PtPI in P3m1, No. 156, ultrathin sheet, 2L / PW91 / calculated band gap: 0.00 eV
Al3BN4 in P-43m / MACE-MPA-0 (machine-learned potential) / energy of mixing from BN and AlN in the F-43m structure: 225.3 meV/atom
MnO in R-3m, No. 166, at a (0001) biaxial strain of +4.5% / PBE / largest spin moment on one atom: 4.080 μB; vs experiment: unstrained MnO (NaCl type, rhombohedrally distorted, R-3m): ordered moment 4.7 μB (for Mn)
YLaO₃ in P3m1, No. 156, (11-20) surface plane, slab thickness = 5.7 Å / PBEsol / ionization energy: 3.89 eV
Bi₂Sb₂SeSTe₄, ultrathin sheet / PBE (remark: doubtful: it includes the strain energy of another functional's geometry) / energy of mixing from BiSbSeTe2 and BiSbSTe2 as such sheets: -0.370 meV/atom
LiSbS₂ in C2/c, No. 15, Sn replacing Sb (SnSb), biaxial ε_∥ = +0.5% on (100) ≡ {112}_tet, 25% Sn / PBEsol / lattice constant a: 7.567 Å / lattice constant b: 7.634 Å / lattice constant c: 6.617 Å / mean distance from the doped site to its 6 nearest neighbours: 2.711 Å / change in volume per atom: -0.476 %
InGaSbBi in R3m / PET-MAD-S 1.6 (machine-learned potential) / elastic constant C44: 20.10 GPa
Ga₃InSe₂S₂ in P3m1, No. 156, neutral S-on-In antisite (SIn), periodic cell with 32 atoms / HSE06@PBE / calculated gap between filled and empty levels: 0.925 eV / net spin moment of the cell: 1 μB / largest spin moment on one atom: 0.294 μB
Ga₃AsBi₂ in Imm2, No. 44, (010) surface plane, slab thickness = 19.4 Å / PBE+D4 / density of states within about 0.2 eV of the Fermi level: 0.042 states/eV per atom
Li2MgAg4Zn in R-3m / PBE / bulk modulus: 59 GPa
ZrMoIr2Si2 in Pmc21 / MACE-MPA-0 (machine-learned potential) / volume: 15.1 Å³ per atom
Al5Ga3B2As10 in R3m / GFN1-xTB (tight binding) / volume: 21.0 Å³ per atom
NiPdSi₂ in Pmc2₁, No. 26, (010) surface plane, slab thickness = 11.9 Å / PBE / surface energy: 1.70 J/m²
GaS in R-3m, No. 166 / MACE-MPA-0+D3(BJ) (machine-learned potential) / volume: 22.1 Å³ per atom; vs experiment: GaS (P63/mmc): volume 21.57 Å³/atom (diffraction)
Al2SeS in R3m, sheet, 1 layer / PBE+D3(BJ) (remark: doubtful) / ionization energy: 6.01 eV
NbMoSSe3 in P3m1, Ta substituting for Nb (next to 3 S and 3 Se), 25% Ta / r2SCAN+D3(BJ) / lattice constant a: 3.345 Å / lattice constant c: 25.52 Å / mean distance from the doped site to its 6 nearest neighbours: 2.520 Å / change in volume per atom: 0.057 %
SnO₂, (110) surface slab, ~7 Å thick / HSEsol / calculated band gap: 2.90 eV
TiPO₄ in Cmcm, No. 63, Ge replacing P (GeP), 25% Ge substitution / SCAN / density of states within about 0.4 eV of the Fermi level: 0.158 states/eV per atom
Pt₂HfCa in Amm2, No. 38, (010) surface plane, slab thickness = 8.5 Å / PBEsol / work function: 3.14 eV
Rh₂CoO₄ in I4₁/amd, No. 141, Sb replacing Co (SbCo), site fraction 1/4 / LAK (remark: doubtful: the moment doesn't fit the electron count, so bands are partly filled on this k-mesh) / net spin moment of the cell: 2.796 μB / largest spin moment on one atom: 2.609 μB
SnTiSe₄ in P2/m, No. 10, ultrathin sheet, 2L / PBE / density of states within about 0.2 eV of the Fermi level: 0.222 states/eV per atom
Ba3Pb2Ge7 in C2/m / PBE (remark: doubtful: the cell and its end members may not have kept one structure) / energy of mixing from BaPb3 and BaGe3 in the R-3m structure: 68.98 meV/atom
LaSi₂TaO₈ in I-4m2, No. 119 / r2SCAN+D3(BJ)-ATM / hole mass (harmonic mean over directions): 1.239 m_e / shear modulus (Hill average): 73.86 GPa / Young's modulus (Hill average): 197.5 GPa / elastic constant C11: 371.8 GPa / elastic constant C12: 52.95 GPa / elastic constant C13: 133.1 GPa
body-centered cubic Au / PBEsol / volume: 17.0 Å³ per atom; vs experiment: Au (Fm-3m): volume 16.96 Å³/atom (diffraction)
ZnMgO₂ in P3m1, No. 156, (11-20) surface plane, slab thickness = 9.9 Å / BLYP / ionization energy: 5.63 eV
GeSi₂ in C2/m, No. 12, neutral Si-on-Ge antisite (SiGe), 36-atom simulation cell, Ge-rich chemical potentials / PBE (remark: doubtful) / formation energy: -0.05 eV
InScN₂ in R-3m, No. 166, (10-10) surface plane, slab thickness = 3.8 Å / r2SCAN+D3(BJ) / ionization energy: 4.43 eV
BiNiP in Pca2₁, No. 29 / r2SCAN (remark: doubtful: it includes the strain energy of another functional's geometry) / formation energy: -0.07 eV per atom
TiHfN in Cmmm, No. 65, (010) surface plane, slab thickness = 15.0 Å / PBEsol / surface energy: 2.85 J/m²
Zn₂CdMgS₄ in P3m1, No. 156, (11-20) surface plane, slab thickness = 5.9 Å / PBEsol / calculated band gap: 2.53 eV
Co₂VZrSi₂ in Pmn2₁, No. 31 / PBE / density of states within about 0.4 eV of the Fermi level: 0.820 states/eV per atom
delta-Al₃Pd₂, neutral Al-on-Pd antisite (AlPd), periodic cell with 30 atoms / LDA / density of states within about 0.4 eV of the Fermi level: 0.214 states/eV per atom